Compound  Space group  System  observed  Theory  Remark  Result
ordered ZnTe0.25Se0.75  R3m  temperature: 300  -  Boltzmann equation in the hybrid HSE06  -  average κ_L at 300 K (HSE06, BTE) 11.11 W/m-K; phonon thermal conductivity κ_ph in the direction where it is lowest, from the Boltzmann equation with HSE06 at 300 K 9.37 W/m-K; ratio of largest to smallest principal lattice thermal conductivity at 300 K from the phonon Boltzmann equation at the HSE06 level 1.28; average phonon broadening relative to mode frequency at 300 K from the BTE with the HSE06 hybrid functional 0.90 %; proportion of lattice thermal conductivity due to interband phonon tunnelling at 300 K (Boltzmann transport, HSE06) 1.00 %
InNb2S4  Imm2  -  -  r2SCAN meta-GGA  -  ΔE_f -1.14 eV atom⁻¹
(100)-oriented LiGdMo2O8 surface  P2/c  -  -  r2SCAN+U  -  surface energy 0.30 J/m²
NiV2Te2O10  P-1  -  -  HSE06, on the structure from r2SCAN  -  high-frequency dielectric constant 5.27
SrHo2PdO5  P4/mbm  -  -  HSE06 hybrid DFT  4f levels left out  calculated band gap 3.99 eV
La2Cu2Ga  Immm  -  -  r2SCAN meta-GGA  -  V/N 22.0 Å^3/atom
Li5NbO5  C2/m  -  -  r2SCAN meta-GGA  -  V/N 9.8 Å^3/atom
Nb3AlC2  P63/mmc  (10-10) surface  -  r2SCAN+rVV10  -  vacuum work function 4.01 eV
MgMnF5  C2/c  -  -  r2SCAN+U  -  V/N 12.1 Å^3/atom
epsilon-GaTe  P-6m2  -  GaTe (C2/m): band gap 1.65 eV (room-temperature photoluminescence peak)  DD-r2SCANH with spin-orbit coupling  -  calculated band gap 1.42 eV
(10-1)-oriented Sc4Ni2In5 surface  P2/m  treated as non-magnetic  -  r2SCAN meta-GGA  -  surface energy 1.09 J/m²
ZrCoBe  Pnma  -  -  r2SCAN meta-GGA  -  total magnetic moment per atom 0.00 μ_B/atom
SrAl4O7  C2/c  temperature: 300  -  HSE06 hybrid DFT  -  κ_L along c at 300 K (HSE06, phonon BTE) 10.41 W/m-K
CuBe2GaSe4  I-4  -  -  r2SCAN+rVV10  -  bulk modulus K 78 GPa
HoPdZn  P-62m  -  -  r2SCAN meta-GGA  -  ΔE_f -0.79 eV atom⁻¹
ordered Sc0.5Ga0.5N  Pna21  -  -  r2SCAN meta-GGA  -  total magnetic moment per atom 0.00 μ_B/atom